Simulation summary

| Formula | Space group | Case | Theory | Computed minimum direct energy gap [eV] | measured |
|---|---|---|---|---|---|
| AlGaTlP3 | P3m1 | - | HSE | 1.340 | - |
| indium(III) oxide | R-3 | - | evGW0@PBEsol | 2.505 | In2O3 (Ia-3): band gap 2.6 eV |
| SrCl2 | P42/mnm | - | HSE | 6.624 | SrCl2 (Fm-3m): band gap 7.5 eV (Cl K and L2) |
| Li2BaGeSe2S2 | Fmm2 | on the lattice of Li2PbGeSe2S2 | r²SCAN+SOC | 2.099 | - |